Crystal & Space group & System & Functional & Remark & Result & experimental value \\
\hline
Al₃As₂Sb & I4̄m2 & ε_biax = +2% in the (001) plane & DFT-PBE & doubtful & mean high-frequency relative permittivity 10.86; direction-averaged n(0) 3.295 & - \\
CeBa2NbO6 & P4/mmm & - & DFT-PBE & - & enthalpy of formation -2.98 eV/atom & - \\
Sb3GaSe4Te2 & - & sheet, +3% biaxial strain in its plane & PBE0@PBE & - & theoretical smallest valence-to-conduction band gap at the same k-point 1.421 eV & - \\
BiAgAsI & R3m & - & PBE+D3(BJ) & doubtful & elastic constant C44 7.13 GPa; polycrystalline Poisson's ratio ν (Hill average) 0.392; polycrystalline P-wave velocity 2.768 km s⁻¹; isotropic aggregate VS 1.165 km s⁻¹; θD^el 129.9 K & - \\
wurtzite BN & - & - & PBE+D3(BJ)-ATM & - & static dielectric constant 6.8 & BN (cubic): static permittivity 7.1 (polycrystal, 298 K, hot-pressed compact of crystallites, infrared reflectivity oscillator analysis) \\
TaLaMg₂O₆ & R3̄ & ε_biax = +1% in the (0001) plane & DFT-PBEsol & - & energy relative to the unstrained structure 2.337 meV/atom; mean in-plane stress (negative in compression) 3.157 GPa & - \\
AlIn₃Pt₂ & Cmmm & - & AM05 & - & density of electronic states g(E) within roughly 0.4 eV on either side of the Fermi level 0.394 states/eV per atom & - \\
Al4C2Sn & R3m & - & DFT-PBE & - & mean atomic volume 15.7 Å³/atom & - \\
GeTiO₄ & P4̄2₁m & ε_biax = -1.6% in the (001) plane & DFT-PBE & - & harmonic mean of the directional hole effective masses 1.643 mₑ; energy relative to the unstrained structure 5.868 meV/atom; mean in-plane stress (negative in compression) -5.532 GPa & - \\
TiWC2 & R-3m & on the lattice of ZrWC2 & LDA (VWN) & - & density of electronic states g(E) within roughly 0.2 eV on either side of the Fermi level 0.366 states/eV per atom; mean magnitude of the group velocity on the Fermi surface 5.233 10⁵ m/s & - \\
NbTiSr₂O₆ & P4/mmm & ε_biax = -1.5% in the (001) plane & DFT (LDA) & - & density of electronic states g(E) within roughly 0.2 eV on either side of the Fermi level 0.203 states/eV per atom & - \\
In₃GaN₄ & P4̄3m & - & SevenNet-l3i5 (machine-learned potential) & - & mean atomic volume 14.9 Å³/atom & - \\
Mo2N & I41/amd & +2% uniaxial strain along [001] & CHGNet 0.3.0 (machine-learned potential) & - & mean atomic volume 12.2 Å³/atom & unstrained Mo2N (I41/amd): volume 11.76 Å³/atom (diffraction) \\
HgSrF₃ & R3c & - & DFT-r2SCAN & - & enthalpy of formation -2.76 eV/atom & - \\
Li2AuSn & F-43m & at 1.5 GPa & PBEsol+D3(BJ) & - & density of electronic states g(E) within roughly 0.2 eV on either side of the Fermi level 0.232 states/eV per atom; mean magnitude of the group velocity on the Fermi surface 11.07 10⁵ m/s & - \\
TaKO₂S & P4mm & - & LAK & doubtful: it includes the strain energy of another functional's geometry & enthalpy of formation -2.46 eV/atom & - \\
orthorhombic perovskite MgGeO₃ & - & uniaxial [001] strain of -3% & DFT-PBEsol & doubtful & harmonic mean of the directional hole effective masses 2.946 mₑ & - \\
ScBiSTe₂ & - & two-dimensional crystal, +2% equibiaxial in-plane strain & MACE-MPA-0 (machine-learned potential) & - & energy relative to the unstrained structure 5.300 meV/atom; mean in-plane 2D stress (positive = tensile) 1.394 N/m & - \\
AgCu3Ni2Sn2 & Pmm2 & +0.75% uniaxial strain along [100] & PET-OMat-S (machine-learned potential) & - & energy relative to the unstrained structure 0.199 meV/atom; axial stress under uniaxial loading (tensile positive) 0.502 GPa & - \\
Zn₄MnS₅ & P3m1 & applied [0001]–[11̄00] shear of +1.5% & DFT-PBE & - & average nearest-neighbor distance 2.364 Å; shortest bond length from S to its first coordination sphere 2.356 Å; maximum first-shell bond length around sulfur 2.409 Å & - \\
Hf6CoBi2 & P-62m & -3% biaxial strain in the (0001) plane & DFT-PBE & - & mean atomic volume 20.9 Å³/atom & - \\
Pb₂BiLiO₆ & R3 & ε_biax = -1% in the (0001) plane & DFT-PBEsol & - & harmonic mean of the directional hole effective masses 1.960 mₑ; energy relative to the unstrained structure 1.749 meV/atom; mean in-plane stress (negative in compression) -1.731 GPa & - \\
Pb2ZrTiO6 & P4/mmm & at 5 GPa & DFT (LDA) & doubtful & effective mass of electrons 0.68 mₑ & - \\
RbSb₂ & Fd3̄m & at the lattice parameters of KSb₂ & DFT-PBEsol & doubtful & density of electronic states g(E) within roughly 0.2 eV on either side of the Fermi level 0.899 states/eV per atom & - \\